{"compound": "2H-ZnSe", "method": "Stillinger-Weber (force field)", "volume per atom [Å³/atom]": 23, "experimental value": "volume = 22.39 Å³/atom (diffraction)"}
{"compound": "tetragonal TiZrBa2O6", "space_group": "#123", "system": "-1.5% uniaxial strain along [110]", "method": "revTPSS", "volume per atom [Å³/atom]": 14}
{"compound": "CuIn3", "space_group": "P4/mmm", "method": "PBE", "volume per atom [Å³/atom]": 23}
{"compound": "Cr3FeO6", "space_group": "R3", "system": "-1% biaxial strain in the (0001) plane", "method": "rigid-ion Morse (force field)", "volume per atom [Å³/atom]": 10}